formula & symmetry & functional & result & experimental value \\
\hline
BaTm$_{2}$Te$_{4}$ & Pnma & r2SCAN+rVV10 & occupied Te 5p band centre relative to the VBM -2.08 eV & - \\
K$_{2}$Cr$_{2}$TiSe$_{6}$ & C2/m & r2SCAN+rVV10 & site-projected magnetic moment of Cr 2.90 Bohr magnetons; site-projected magnetic moment of Ti 0.08 Bohr magnetons & - \\
Ce$_{2}$AuSi$_{3}$ & P$\bar{6}$m2 & DFT-r2SCAN & avg. Bader charge (Ce) 1.51 e; avg. Bader charge (Au) -1.57 e; avg. Bader charge (Si) -0.49 e & - \\
HfZr$_{6}$Nb & Amm2 & DFT-r2SCAN & DOS at the Fermi level 0.86 per eV per atom & - \\
CaMg$_{3}$Al$_{2}$ & C2/m & DFT-r2SCAN & CIE 1976 lightness 88; CIELAB red-green coordinate a* -1; CIELAB yellow-blue coordinate b* -2; metric chroma C*$_{ab}$ 2 & - \\
ordered BeSn$_{0.5}$Si$_{0.5}$P$_{2}$ & I$\bar{4}$ & DFT-r2SCAN & avg. Bader charge (Be) 1.60 e; avg. Bader charge (Sn) 1.03 e; avg. Bader charge (Si) 2.07 e; avg. Bader charge (P) -1.58 e & - \\
Ba2SrPt2 & C2/m & DFT-r2SCAN & Ba 5p orbital occupancy per atom 6.0; Ba 5p-band center vs. E$_{F}$ (occupied states) -13.89 eV; Pt 5d orbital occupancy per atom 9.5; Pt 5d-band center vs. E$_{F}$ (occupied states) -2.61 eV & - \\
orthorhombic NaScSe₂O₆ & Pnma & DFT-HSE06 & calculated lowest direct bandgap 5.44 eV; calculated E$_{g}$ (with SOC) 5.36 eV & optical gap 5.5 eV (298 K, UV-vis diffuse reflectance) \\
Cs2NpO2Cl4 & C2/m & DFT-HSE06 & size of the largest magnetic moment inside any neptunium atomic sphere 0.81 Bohr magnetons & - \\
Mg$_{2}$ScNb$_{3}$N$_{6}$ & C2/m & DFT-r2SCAN & avg. Bader charge (Mg) 1.73 e; avg. Bader charge (Sc) 1.83 e; avg. Bader charge (Nb) 2.03 e; avg. Bader charge (N) -1.90 e & - \\
Ba3InSe4Cl & I4/mcm & r2SCAN+rVV10 & Ba 5p orbital occupancy per atom 6.0; occupied Ba 5p band centre relative to the VBM -12.34 eV; In 5s orbital occupancy per atom 1.0; occupied In 5s band centre relative to the VBM -6.00 eV; In 5p orbital occupancy per atom 1.7; Se 4p orbital occupancy per atom 5.1 & - \\
Y$_{2}$Ni$_{3}$Ru & R$\bar{3}$m & DFT-r2SCAN & shear elastic modulus 47.5 GPa; E 128 GPa; Poisson's ratio 0.35; D$_{calc}$ 8.03 g/cm^3; bulk modulus B 141 GPa; universal anisotropy index A^U 0.33 & - \\
magnesium tetraphosphide & P2$_{1}$/c & DFT-r2SCAN & V$_{zz}$(Mg) 1.92 ×10²¹ V/m²; (V$_{xx}$ − V$_{yy}$)/V$_{zz}$ at the Mg site 0.26; magnitude of e²qQ/h at the Mg site 9.26 MHz; highest NQR transition frequency for Mg 2.74 MHz & - \\
VRhPd & Cmcm & DFT-r2SCAN & DOS at the Fermi level 0.68 per eV per atom & - \\
Ag$_{2}$GeSeS$_{2}$ & Cmc2$_{1}$ & DFT-r2SCAN & shear elastic modulus 13.8 GPa; E 38.2 GPa; Poisson's ratio 0.38; D$_{calc}$ 5.07 g/cm^3; bulk modulus B 54.3 GPa; universal anisotropy index A^U 0.14 & - \\
Ni$_{4}$RhCu$_{7}$ & P$\bar{1}$ & DFT-r2SCAN & ρλ along the worst axis 25.4 ×10⁻¹⁶ Ω m² & - \\